Rb2PbSnF6 (P4/mmm) was studied in DFT (PBEsol), where its hole mass (harmonic mean over directions) equals 0.263 m_e.
Ga2CS (R3m) was studied in DFT (PBEsol), where its volume equals 16.3 Å³/atom.
Within PET-MAD-S 1.6+D3(BJ) (machine-learned potential), cubic SrHfO3 is found to have a bulk modulus of 170 GPa.
NiSb3 (Im-3) was studied in DFT (PBE), where its calculated band gap equals 0.00 eV.
Within HSE06 hybrid DFT, ordered Hf0.5Zr0.5SiO4 (I-4) (uniaxial strain ε = -2% along [001]) is found to have a calculated band gap of 6.22 eV.
MnCoSi (F-43m) was studied in DFT (PBEsol), where its net moment equals 1.02 μB/atom.
HfCrCN (R3m) (using the HfWCN cell parameters) was studied in SCAN, where its net moment equals 0.71 μB/atom.
Within r2SCAN meta-GGA, Hf3Zr (Pmm2) (-1.2% biaxial strain in the (010) plane) is found to have a calculated band gap of 0.00 eV.
Within r2SCAN meta-GGA, Ga2AlSbAs2 (P3m1) (remark: without LO-TO splitting) is found to have a top optical phonon of 368 cm-1.
ZrAl (P4/mmm) (uniaxial strain ε = +1.6% along [001]) was studied in DFT-LDA, where its volume equals 18.5 Å³/atom.
Within GFN1-xTB (tight binding), PbGe5C2 (P3m1) is found to have a density of states within about 0.2 eV of the Fermi level of 0.490 states/eV per atom.
NbAl5 (P6322) (uniaxial strain ε = +1.6% along [0001]) was studied in optB88-vdW, where its energy relative to the unstrained cell equals 1.061 meV/atom and its uniaxial stress, positive in tension equals 1.586 GPa.
Within HSE06@PBE, ordered Mg2Sn0.5Si0.5O4 (P2/m) (P = 3 GPa) is found to have a calculated smallest direct gap of 5.270 eV.
As measured, TlI (Pm-3m) has a volume of 36.99 Å³/atom (diffraction). Within DFT (PBE), NaCl-type TlI is found to have a volume of 45.9 Å³/atom.
Within DFT (PBE), NiHfO3 (R-3) (NSP calculation) is found to have an energy relative to the ferromagnetic start of 848.7 meV per Ni atom.
Within DFT (PBE), MnMgOS (Cm) is found to have a mean distance from the Mg site to its first shell of neighbours of 1.936 Å.
Within optB88-vdW, CdMnSe2 (C2/m) is found to have a largest spin moment on one atom of 4.121 μB.
ordered Si0.5Ge0.5 (P1) (P = 10 GPa) was studied in DFT (PBE), where its lattice constant a equals 5.550 Å, its lattice constant b equals 5.736 Å, its lattice constant c equals 5.736 Å, its density equals 4.720 g/cm³, its mean distance to the nearest neighbour equals 2.339 Å and its shortest distance from Ge to its first shell of neighbours equals 2.364 Å.
Within PBE0@PBE, ordered Zr0.5Hf0.5O2 (P21/c) (uniaxial strain ε = -1.5% along [001]) is found to have a calculated smallest direct gap of 6.463 eV.
As measured, WSe2 (monolayer, P63/mmc) has a hole mass of 0.45 m_e (monolayer, temperature dependence of Shubnikov-de Haas oscillation amplitude). 2H-WSe2 (applied [1-100]–[0001] shear of +1.5%) was studied in DFT-LDA, where its hole mass (harmonic mean over directions) equals 0.837 m_e.
SnZnO2 (P3m1) was studied in r2SCAN meta-GGA, where its mean electron mass equals 0.60 m_e.
Within SCAN, body-centered cubic Mo (uniaxial strain ε = +2.4% along [111]) is found to have a density of states within about 0.2 eV of the Fermi level of 0.556 states/eV per atom, a mean Fermi velocity of 8.490 10⁵ m/s, an energy relative to the unstrained cell of 0.047 meV/atom and a uniaxial stress, positive in tension of 5.977 GPa.
Within MACE-MPA-0 (machine-learned potential), Ti5NbC3N3 (P3m1) (uniaxial strain ε = -2% along [1-100]) is found to have a volume of 9.9 Å³/atom.
Within DFT-LDA, sinoite (Si2N2O) (uniaxial strain ε = +2% along [100]) is found to have a longest distance from Si to its first shell of neighbours of 1.729 Å and a mean transverse strain of -0.465 %.